[r2SCAN+rVV10] AlBNAs (R3m), at 2 GPa: V/N = 12.5 Å3/atom
[GGA-PBE] Mg2GeO4 (P-3m1), +1% biaxial strain in the (0001) plane, other dimensions held: calculated Eg (direct) = 3.275 eV; vs observed: Mg2GeO4 (spinel, Fd-3m): optical gap 5.1 eV (film, spectroscopic ellipsometry)
[GGA-PBE] cubic ScTi3N4 (Pm-3m, no. 221), +2% (001) biaxial strain: mean density of states in a window of roughly ±0.2 eV centred on EF = 0.404 states/eV per atom, strain energy Es = 14.08 meV/atom, half-trace of the in-plane stress tensor (compression negative) = 10.73 GPa
[GGA-PBEsol] tetragonal Cs2PbSnCl6 (P4/mmm, no. 123), applied [110]–[001] shear of +5.4%: avg. NN distance rNN = 2.987 Å, shortest bond length from Cs to its first coordination sphere = 3.838 Å, distance from Cs to its farthest first-shell neighbor = 4.052 Å
[optB86b-vdW] Nb2CN (R-3m): mean density of states in a window of roughly ±0.4 eV centred on EF = 0.321 states/eV per atom
[GGA-PBE] tetragonal NaBiF2Br2 (P4mm, no. 99), -1% (001) biaxial strain: minimum optical phonon frequency ω_min at the Γ point (imaginary modes negative) = -32.31 1/cm
[GGA-PBE] Fe6AlPN2 (I-42m): V/N = 10.2 Å3/atom
[PET-OMAD-S+D3(BJ) (machine-learned potential)] monoclinic Al6Te2Se3S (Cm, no. 8): shear modulus (VRH average) = 19.33 GPa, Hill Young's modulus EH = 48.32 GPa, ν_VRH = 0.250, polycrystalline P-wave velocity = 3.902 km/s, vt (polycrystal) = 2.252 km/s, Debye temperature derived from elastic moduli = 254.9 K
[PBE+D3(BJ)] rutile germanium dioxide (P42/mnm, no. 136), uniaxial [001] strain of -1.5%: calculated Eg (direct) = 1.324 eV; vs observed: unstrained GeO2 (rutile, P42/mnm): band gap 4.68 eV
[GGA-PBE] magnesium oxide, 2D sheet: calculated bandgap = 2.94 eV
[GGA-PBEsol] MoVP2I2 (P-6m2), at 0.5 GPa (remark: doubtful): magnetization M = 0.37 Bohr magnetons per atom
[mBJ] SrTiO3 (R3m): calculated bandgap = 2.92 eV; vs observed: SrTiO3 (perovskite, Pm-3m): band gap 3.3 eV
[GGA-PBEsol] hexagonal Gd2In (P63/mmc, no. 194): a-axis length = 5.357 Å, c lattice constant = 6.661 Å, ρ = 8.613 g/cm³, avg. NN distance rNN = 3.172 Å; vs observed: a = 5.413, c = 6.756 Å (powder)
[PET-OMat-S (machine-learned potential)] orthorhombic PtNiSi2 (Pmc21, no. 26): V/N = 13.7 Å3/atom
[LDA] SnSi3CGe3 (Cm), +3% biaxial strain in the (001) plane: calculated bandgap = 0.00 eV
[GGA-PBE] PdAg3Cu2Sn2 (Pm), -1% biaxial strain in the (100) plane: mean density of states in a window of roughly ±0.2 eV centred on EF = 0.293 states/eV per atom
[GFN1-xTB (tight binding)] monoclinic Ge5Si9 (C2, no. 5), -0.8% (001) biaxial strain: strain energy Es = 1.304 meV/atom, half-trace of the in-plane stress tensor (compression negative) = -1.147 GPa
[GGA-PBE] rhombohedral InBP2 (R3m, no. 160) (remark: doubtful: the gap is so narrow that the bands may be crossed or inverted): calculated Eg (direct) = 0.203 eV
[r²SCAN] RhSn (P213), +1% uniaxial strain along [110], other dimensions held: calculated bandgap = 0.00 eV
[SevenNet-0 (machine-learned potential)] trigonal ordered Cd0.5Zn0.5Te (P3m1, no. 156): V/N = 32.8 Å3/atom
[GGA-PBE] fluorite-type tin dioxide (Fm-3m, no. 225): V/N = 11.3 Å3/atom; vs observed: SnO2 (P42/mnm): volume 11.91 Å³/atom (diffraction)
[HSE06@PBE] orthorhombic InGaAlAs3 (Imm2, no. 44), -1.5% [010] uniaxial strain, lateral dimensions fixed: calculated Eg (direct) = 0.991 eV
[AM05] BiScSeTe2, sheet, +1.2% uniaxial strain along a shortest lattice vector: calculated Eg (direct) = 0.817 eV
[GGA-PBE] orthorhombic CsAuLiCl3 (Ama2, no. 40): electron effective mass m* = 1.24 m_0
[GGA-PBE] tetragonal HfZr2NbO8 (P-4m2, no. 115) (remark: doubtful): mean density of states in a window of roughly ±0.4 eV centred on EF = 0.257 states/eV per atom
[PET-OMAD-S (machine-learned potential)] SnGe (P2/c): formation energy per atom = 0.10 eV per atom
[HSE06@PBE] stishovite (SiO2) (P42/mnm): calculated bandgap = 7.51 eV; vs observed: optical gap 8.75 eV (single crystal, 290 K, optical absorption threshold)
[SevenNet-0 (machine-learned potential)] Pb2ZrTiO6 (P4/mmm), on the lattice of Ba2ZrTiO6 (remark: without LO-TO splitting): highest Γ-point phonon frequency = 666 1/cm
[revPBE] orthorhombic SrCaZr2O6 (Imm2, no. 44), at 5 gigapascals: calculated Eg (direct) = 3.901 eV
[r2SCAN+rVV10] tetragonal AuTlTe2 (I-4m2, no. 119): calculated bandgap = 0.00 eV
[GGA-PBEsol] trigonal Ru2Ir5Co5 (P3m1, no. 156), -1.5% (0001) biaxial strain: magnetization M = 0.59 Bohr magnetons per atom
[GGA-PBEsol] monoclinic In2PtBi2 (C2/c, no. 15), +3.6% biaxial strain parallel to (001), zero out-of-plane strain (remark: doubtful): mean density of states in a window of roughly ±0.2 eV centred on EF = 0.530 states/eV per atom